DFT results

Compound  Symmetry  Functional  Result  measured
MnPtO₄  Fdd2, #43  r2SCAN meta-GGA  computed smallest valence-to-conduction band separation at the same k-point 0.69 eV  -
TlInS2-III  P63/mmc  HSEsol  computed smallest valence-to-conduction band separation at the same k-point 1.93 eV; ρ 6.85 g/cm³; energy relative to competing phases -19 meV/atom  TlInS2 (layered, C2/c): smallest direct gap = 2.58 eV (10 K, absorption and reflection spectroscopy)